Calculated properties

* orthorhombic Na3AlP2 (space group Ibam, orthorhombic): DFT (LDA) volume per atom 21.3 Å³ per atom [expt.: volume 22.63 Å³/atom (diffraction)]
* rhombohedral SnGeBi2Te5 (space group R3m, rhombohedral): rVV10 volume per atom 34.7 Å³ per atom
* monoclinic Mg2Sn3O8 (space group C2/m, monoclinic): rigid-ion Morse (force field) volume per atom 12.5 Å³ per atom
* BaPtGa (space group P63/mmc): DFT-PBEsol volume per atom 25.6 Å³ per atom
* tetragonal Sc3CuAl2 (space group P4/mmm, tetragonal): DFT-PBEsol volume per atom 18.2 Å³ per atom
* hexagonal MoP: DFT (LDA) volume per atom 13.9 Å³ per atom [expt.: volume 14.35 Å³/atom (diffraction)]
* Au4SnSb (space group P4mm): OFR2 volume per atom 20.2 Å³ per atom
* monoclinic Y2In2Se5S (space group Cm, monoclinic), uniaxially strained by -1.5% along [001]: rVV10 volume per atom 28.8 Å³ per atom
* trigonal GaAl5PAs5 (space group P3m1, trigonal): DFT-HSE06 volume per atom 22.5 Å³ per atom
* 1T-PdSe2, pressure: 4 GPa: DFT (LDA) volume per atom 17.9 Å³ per atom [expt.: PdSe2 (Pbca) at ambient pressure: volume 21.20 Å³/atom (diffraction)]
* tetragonal LaPtGa3 (space group I4mm, tetragonal): DFT-r2SCAN volume per atom 20.1 Å³ per atom
* monoclinic Ag2ZnSiSSe3 (space group Cm, monoclinic), biaxial ε_∥ = -1.6%, (100) plane: DFT-HSE06 volume per atom 23.1 Å³ per atom
* tetragonal Ca3In2O6 (space group I4/mmm, tetragonal), pressure: 6 GPa: DFT (LDA) volume per atom 13.5 Å³ per atom
* Mg2ZrO4 (space group Pbam): DFT-r2SCAN volume per atom 11.5 Å³ per atom
* L12 ZrPt3 (space group Pm-3m), +1.5% biaxial strain in the (001) plane: DFT-HSE06 volume per atom 16.4 Å³ per atom [expt.: unstrained ZrPt3 (Pm-3m): volume 15.88 Å³/atom (diffraction)]
* Nb3C2 (space group R-3c): r2SCAN+SOC volume per atom 13.0 Å³ per atom